First-principles data

| Formula | Symmetry | Case | Theory | Remark | Result | experiment |
|---|---|---|---|---|---|---|
| CsCl-type CdTm | - | - | PBEsol | - | formation enthalpy -0.34 eV atom⁻¹ | - |
| In4(P2S6)3 | P21/c | - | revPBE | it relaxed far from the starting structure | a 9.391 Å; b lattice parameter 10.819 Å; c-axis lattice parameter 18.828 Å; lattice parameter β 105.45 deg | - |
| B2 RhGd | - | - | r²SCAN | - | formation enthalpy -0.78 eV atom⁻¹ | formation enthalpy = -144.8 kJ/mol, or -0.7504 eV/atom (powder, direct synthesis calorimetry) |
| orthorhombic potassium perchlorate | - | - | r2SCANh | - | theoretical E_g (direct) 7.90 eV | band gap = 6.0 eV (approximate value) |
| CdDyCsSe3 | Cmcm, No. 63 | geometry: r2SCAN-rVV10 | PBE0 | 4f levels left out | theoretical E_g (direct) 3.77 eV | band gap = 2.51 eV (single crystal, (001) face) |
| sphene (calcium titanium silicate) | C2/c, No. 15 | - | PBE0 | - | a 6.591 Å; b lattice parameter 8.678 Å; c-axis lattice parameter 7.040 Å; lattice parameter β 113.99 deg | - |
| C15 Laves phase Ir2Ce | - | - | BLYP | - | Ce spin moment 0.41 Bohr magnetons | - |
| D8m pentavanadium trisilicide | - | - | PBE+D3 | - | atomic volume 12.5 Å3/atom | volume = 13.21 Å³/atom (diffraction) |
| Nb5Si3 (pentaniobium trisilicide) | I4/mcm, No. 140 | - | PET-OMat (a learned potential that was trained on PBE), at its own relaxed structure and not DFT's | - | atomic volume 16.3 Å3/atom | volume = 15.91 Å³/atom (diffraction) |
| galena (lead sulfide) | - | - | BLYP | - | formation enthalpy -0.61 eV atom⁻¹ | formation enthalpy = -100.4 kJ/mol (298 K) |
| CuPbAsS3 | Pmn2_1, No. 31 | - | OFR2 | - | a 7.578 Å; b lattice parameter 8.040 Å; c-axis lattice parameter 8.782 Å | a = 7.634, b = 8.076, c = 8.737 Å (diffraction, on the paper's own axes) |
| cubic sodium tungstate | - | - | r²SCAN | - | static dielectric constant ε_0 5.5 | static permittivity = 5.8 (ceramic, microwave frequency, cold sintered, over 92% dense) |
| KAsSe2 | Cc | - | BLYP | - | formation enthalpy -0.67 eV atom⁻¹ | - |
| rhombohedral chromium tribromide | - | - | BEEF-vdW | - | a 6.506 Å; c-axis lattice parameter 19.581 Å | a = 6.26, c = 18.2 Å (hexagonal cell) |
| bismuthinite (Bi2S3) | Pnma | on the r2SCAN+rVV10 structure | TASK | - | theoretical E_g (direct) 2.31 eV | Bi2S3 (Pnma): smallest direct gap = 1.7 eV (electrodeposited film) |
| orpiment (As2S3) | P21/c | - | HSEsol | - | theoretical E_g (direct) 2.92 eV | As2S3 (phase not stated): smallest direct gap = 2.8 eV (single crystal, absorption) |
| ZrCuRbSe3 | Cmcm, No. 63 | - | PBE0 | - | formation enthalpy -1.32 eV atom⁻¹ | - |
| orthorhombic palladium diselenide | - | - | r2SCAN+D3 | without LO-TO splitting | top zone-centre optical mode 269 cm^-1 | highest zone-centre phonon = 271.5 cm⁻¹ (orthorhombic puckered pentagonal layered, 300 K, Raman) |
| RbScSe2O6 | P6_3mc, No. 186 | - | MS2 | - | formation enthalpy -1.82 eV atom⁻¹ | - |
| ReO3-type scandium fluoride | - | - | revTPSS | - | formation enthalpy -3.94 eV atom⁻¹ | formation enthalpy = -4.2214 eV/atom (298 K) |
| ZrSiS (zirconium silicon sulfide) | P4/nmm, No. 129 | - | HSE06 | - | formation enthalpy -1.35 eV atom⁻¹ | - |
| inverse spinel cobalt ferrite | Imma, No. 74 | - | BLYP | in the model cell's axes, which needn't be the real crystal's | stiffness matrix element C11 251 GPa; stiffness matrix element C12 110 GPa; stiffness matrix element C13 126 GPa; stiffness matrix element C33 230 GPa; stiffness matrix element C44 68.3 GPa; stiffness matrix element C66 43.5 GPa | - |
| gamma-CuBr | F-43m | - | HSEsol | - | theoretical bandgap energy 2.08 eV | band gap = 3.08 eV (direct) |
| L12 Pt3Tm | - | - | vdW-DF-cx | 4f moments left out | net magnetic moment μ 0.00 μ_B/atom | - |
| pyrite cobalt disulfide | - | - | optB88-vdW | - | bulk elastic modulus 118 GPa | bulk modulus = 118.3 GPa (cattierite, single crystal, isothermal, linear P-V fit to 3.6 GPa, static compression) |
| half-Heusler BiPdGd | - | - | vdW-DF2 | - | Gd spin moment 6.92 Bohr magnetons | - |
| Heusler AlHfNi2 | Fm-3m, No. 225 | - | PBE+D3 | - | a 6.032 Å | a = 6.08 Å |
| C15b Ni5Zr | - | - | PBE | - | atomic volume 12.6 Å3/atom | - |
| LiNO3 (lithium nitrate) | R-3c, No. 167 | - | PBE | - | a 4.760 Å; c-axis lattice parameter 15.457 Å | a = 4.692, c = 15.215 Å (single crystal, single-crystal X-ray diffraction) |
| Mg10Si3O18H4 | Pnn2, No. 34 | - | rev-vdW-DF2 | - | stiffness matrix element C33 270 GPa; stiffness matrix element C44 86.1 GPa; stiffness matrix element C66 85.3 GPa | - |
| Heusler AlTiCo2 | - | - | rev-vdW-DF2 | - | a 5.796 Å | a = 5.847 Å |
| Ca12Al14O33 (C12A7) | I-4, No. 82 | - | BEEF-vdW | - | a 12.147 Å; c-axis lattice parameter 12.040 Å | - |